MnCo$_2$Sn (Fm$\bar{3}$m), +1.5% biaxial strain in the (111) plane by HSE06 => electronic DOS in a window of about ±0.2 eV centered on the Fermi energy 0.612 states/eV per atom, spin polarization around the Fermi energy -55.22 %, maximum local spin moment 3.835 μB [lab value: unstrained MnCo2Sn (L2_1, Fm-3m): ordered moment = 4 μB (for Mn)]
Cs$_2$H$_2$Te (C2/c) by GW (G0W0 from r²SCAN) => calculated E$_g$ 4.32 eV
CaPbY$_4$O$_8$ (F$\bar{4}$3m) by PBEsol => min. optical phonon freq. at Γ (imag. as negative) 91.69 1/cm, average electronic part of the relative permittivity 4.263, static refractive index n(0) averaged over directions 2.065, linear birefringence (e-ray index minus o-ray index) 0.000
RbNiO$_6$I (P312), at 3 GPa by PBEsol (remark: doubtful) => harmonic average of the effective mass of holes over crystal directions 3.841 m_0
double perovskite Ba$_2$CdOsO$_6$ by AM05 => electronic DOS in a window of about ±0.2 eV centered on the Fermi energy 0.515 states/eV per atom, spin polarization around the Fermi energy 91.31 %, maximum local spin moment 1.263 μB
bcc Nb, -1.6% biaxial strain in the (110) plane by MACE-MPA-0 (machine-learned potential) => volume per atom 18.2 Å^3/atom [lab value: unstrained Nb (Im-3m): volume = 18.56 Å³/atom (diffraction)]
Fe$_6$InGe (P4/mmm) by PBEsol+DMFT => largest local d moment surviving at long times in the paramagnet 2.087 μB, highest instantaneous on-site magnetic moment of the d electrons 2.474 μB
Co2Ni3Pd3 (P2/m), +2% uniaxial strain along [010] by PBEsol => cell length a 4.362 angstrom, b-axis length 2.665 angstrom, c-axis length 8.591 angstrom, calculated density 10.46 g/cm3, mean nearest-neighbour distance 2.512 angstrom, distance from nickel to the closest atom in its first coordination shell 2.478 angstrom